Simulation summary

According to DFT-HSE06, Ba2LaRuO6 (space group R-3) (+3% [0001] uniaxial strain) has a maximum atom-resolved spin moment of 2.197 μ_B, an elastic strain energy of 3.626 meV/atom and a uniaxial stress (+ tensile, − compressive) of 2.311 GPa. As measured, unstrained Ba2LaRuO6 (P-1) has an ordered moment of 1.96 μB (powder, for Ru, neutron diffraction).
At the DFT-PBEsol level, rhombohedral IrAuF<sub>6</sub> (space group R-3, #148) shows a maximum atom-resolved spin moment of 0.857 μ_B.
According to DFT-HSE06, trigonal Co<sub>2</sub>NiO<sub>3</sub> (space group P-3m1, #164) (remark: not the ground state) has a maximum atom-resolved spin moment of 2.716 μ_B.
According to HSE06+D3(BJ), CuSnO2 (space group C2/m) (-3% biaxial strain in the (010) plane) has a maximum atom-resolved spin moment of 0.705 μ_B.
At the HSE06+D3(BJ) level, monoclinic C<sub>8</sub>H<sub>20</sub>AsLiO<sub>4</sub> (space group C2/c, #15) (at a pressure of 3 GPa) shows a maximum atom-resolved spin moment of 0.767 μ_B.
At the DFT-r2SCAN level, Sr2La2NiW2O12 (space group R-3m) (at 5 GPa) shows a maximum atom-resolved spin moment of 1.638 μ_B. When Sr2La2NiW2O12 (R-3) at ambient pressure is measured, the ordered moment is 1.84 μB (for Ni, 1.7 K, neutron powder diffraction).
At the rSCAN level, cubic V<sub>2</sub>Ti<sub>2</sub>O<sub>7</sub> (space group Fd-3m, #227) shows a maximum atom-resolved spin moment of 1.934 μ_B.
At the PBEsol+SOC level, trigonal CsNiIrCl<sub>6</sub> (space group P312, #149) shows a maximum atom-resolved spin moment of 1.400 μ_B and a maximum absolute site-resolved orbital moment m<sub>orb</sub> of 0.125 μ_B.
At the rMGGAC level, trigonal Sr<sub>3</sub>Fe<sub>3</sub>Si<sub>2</sub>SbO<sub>14</sub> (space group P321, #150) (up-up-down spin configuration) shows a maximum atom-resolved spin moment of 4.153 μ_B. Experiment gives Sr3Fe3Si2SbO14 (P321) an ordered moment of 4.31 μB (for Fe, 1.8 K, neutron powder diffraction).
According to DFT-HSE06, Sc2CoNiO6 (space group P21/c) has a maximum atom-resolved spin moment of 0.884 μ_B.
At the DFT-r2SCAN level, tetragonal PbCoS<sub>2</sub> (space group P4/nmm, #129) (ferromagnetic (110) planes stacked antiferromagnetically) (remark: doubtful) shows a maximum atom-resolved spin moment of 1.343 μ_B.
At the DFT-r2SCAN level, orthorhombic CaVB<sub>3</sub>O<sub>7</sub> (space group Cmme, #67) shows a maximum atom-resolved spin moment of 1.860 μ_B.